Calculated properties

Calculations on a Ga-on-Ge substitution in AlMoGe [P3₂12] (1/9 substitution) with revTPSS (remark: doubtful: it includes the strain energy of another functional's geometry) yield an energy of substitution of 0.36 eV.
With WC, we obtain for a neutral Te antisite on the Sb site (site 2 of 3) in BiSb₃S₂Te₄ [P1] (30-atom simulation cell) a calculated highest occupied to lowest unoccupied eigenvalue gap of 0.000 eV.
Calculations on the TiZrO₄ (010) surface [Pc] (5.0 Å thin film) with GGA-PBEsol yield a conduction band minimum below the vacuum level of 4.41 eV.
With AM05, we obtain for an As-on-Ge substitution (site 2 of 3) in SiGe [P3̄m1] (1/24 substitution) (remark: doubtful: the moment doesn't fit the electron count, so bands are partly filled on this k-mesh) a net magnetic moment of the simulation cell (spin only) of 0.547 μ_B and a maximum local spin moment of 0.048 μ_B.
Calculations on cotunnite-type ZrO₂ with optB88-vdW yield a calculated direct band gap of 2.978 eV. In the lab, ZrO2 (monoclinic, P21/c) shows a smallest direct gap of 5.3 eV (electron energy loss spectroscopy).
Calculations on the (11-20) surface of CdZnSe2 [R3m] (8.3 Å film) with HSE06@PBE yield a calculated Eg of 2.42 eV. Experiment gives bulk CdZnSe2 (alloy, F-43m) a band gap of 2.1 eV (experimental value quoted from Adachi's 2009 compilation).
Calculations on an atomically thin sheet of Bi₄Sb₂Se₉ with GGA-PBEsol yield a conduction band minimum below the vacuum level of 5.02 eV.
Calculations on ZnMg₅S₂Se₃Te [Pm] with LAK (remark: doubtful: it includes the strain energy of another functional's geometry) yield an E_form of -1.31 eV/atom.
Calculations on GaAl₄ScN₆ [Cm] with GGA-PBEsol yield a theoretical density of 4.712 g/cm³, an average nearest-neighbor distance of 2.040 Å, an a-axis length of 15.27 Å, a b of 2.948 Å, a c-axis length of 5.095 Å and a lattice angle β of the conventional cell of 109.5 degrees.
With HSE06@PBE, we obtain for the (110) surface of Cd2ZnTe3 [Cmc21] (8.8 Å film) a calculated Eg of 2.50 eV.
With GGA-PBEsol, we obtain for the zinc-blende SnC (110) surface (5.3 Å layer with hydrogen surface passivation) a conduction band minimum below the vacuum level of 2.45 eV.
Calculations on a neutral In vacancy defect (next to 2 As and 2 P) in In₃PAsSb [Imm2] (pure-element reservoirs, 30-atom supercell) with r²SCAN yield a defect formation enthalpy ΔHf of 3.93 eV.
Calculations on the (001) surface of LaTiGe2 [Cmcm] (4.1 Å film) with GGA-PBE yield a work function of 3.09 eV.
Calculations on the (100) surface of MgSiO3 [C2/m] (12.6 Å film) with HSE06@PBE yield a calculated Eg of 6.32 eV. As measured, bulk MgSiO3 (enstatite, Pbca) has a band gap of 8.8 eV (300 K, normal-incidence specular reflectance).
With GGA-PBE, we obtain for the MoFeAs₂ (100) surface [Pmn2₁] (10.0 Å thin film) a magnetic moment of 0.60 μB per atom.
With PBE+D4, we obtain for an atomically thin sheet of ZnSiCS [R3m] (2-layer-thick film) (remark: doubtful) a work function of 3.75 eV.